Computed values

| Compound | Space group | Case | Method | Remark | net spin moment [Bohr magnetons per atom] | experimental value |
|---|---|---|---|---|---|---|
| tetragonal Pb₂TiCrO₆ | P4/mmm | - | LDA | - | 0.20 | - |
| trigonal VZr₇N₈ | P3̄m1 | fixed VMo₇N₈ cell | PBEsol | - | 0.05 | - |
| trigonal CoAl₂ | P3̄m1 | under 4 GPa | optB88-vdW | - | 0.10 | - |
| TaCoW2 | F-43m | +2% biaxial strain in the (001) plane | PBEsol | not the ground state | 0.39 | - |
| Fe₂SbPSe₆ | - | ultrathin sheet, isotropic in-plane strain of +3% | revPBE | - | 0.18 | - |
| tetragonal Fe₂PtPd₉ | P4/mmm | - | PBEsol | - | 0.78 | - |
| trigonal Ti₂MoWFe₈ | P3m1 | - | PBEsol | doubtful | 0.15 | - |
| rhombohedral tricobalt tellurate | R3 | - | PBEsol | not the ground state; doubtful | 0.90 | - |
| VNbO4 | Cmmm | - | optB88-vdW | - | 0.30 | - |
| monoclinic Co₃NiCu₄ | C2 | - | PBEsol | - | 0.63 | - |
| hexagonal close-packed nickel | - | - | LDA | - | 0.65 | Ni (fcc, Fm-3m): saturation moment per atom = 0.6 μB |
| ilmenite-type MnSnO3 | R-3 | at 9 GPa | PBE0 | - | 0.00 | - |
| CdMnNb2O7 | Ima2 | - | PBE+U | - | 0.00 | - |
| FeSbS2Te2 | P-6m2 | - | r2SCAN | - | 0.32 | - |
| orthorhombic Fe₃PdPt₃Ni₅ | Pmmm | - | WC | - | 1.14 | - |
| triclinic HFeO₂ | P1̄ | - | revTPSS | - | 0.00 | - |
| orthorhombic SRO | Imma | - | PBEsol | - | 0.36 | SrRuO3 (orthorhombic perovskite, Pnma): saturation moment per atom = 0.32 μB (single crystal, magnetization) |
| GaNi3 | Pm-3m | - | LDA | - | 0.00 | GaNi3 (Pm-3m): saturation moment per atom = 0.029 μB (doped with 0.1 at.% Fe; printed per Fe atom, magnetization) |
| L21 FeCo₂In | - | - | PBE | - | 1.30 | - |
| rhombohedral FeCoC₂O₆ | R3̄ | biaxially strained by -1.6% in the (0001) plane | LDA | - | 0.70 | - |
| rhombohedral CrNbC₂ | R3̄m | - | PBE | - | 0.43 | - |
| spherocobaltite (cobalt carbonate) | - | ε_[0001] = -1.5%, uniaxial | PBE+U | - | 0.00 | - |
| monoclinic HfWV₂Si₄ | Pm | - | PBE | - | 0.08 | - |
| monoclinic MnSe₂O₆ | P2₁/c | +3% [001] uniaxial strain, lateral dimensions fixed | PBEsol | - | 0.33 | - |
| Co2Ni2GeSi | P-6m2 | on the lattice of Pd2Ni2GeSi | PBE | - | 0.35 | - |
| monoclinic YCrF₇ | P2₁ | - | r2SCAN | - | 0.22 | - |
| tetragonal MoWRh₃Co₃ | P4̄m2 | - | PBE | - | 0.16 | - |
| tetragonal Na₂MnNiO₄ | I4̄m2 | biaxially strained by -0.8% in the (100) plane | PBEsol | - | 0.41 | - |
| tetragonal Sr₂TiMnO₆ | P4/mmm | under 8 GPa | PBEsol | not the ground state | 0.30 | - |
| monoclinic Li₅CrGe₂O₈ | C2 | - | PBE+U | - | 0.19 | - |
| tetragonal TaNiAl₂ | I4/mmm | fixed TaNiGa₂ cell | PBE | - | 0.00 | - |
| Co3Ni3PdZn | P4mm | -1% biaxial strain in the (110) plane | PBEsol | - | 0.87 | - |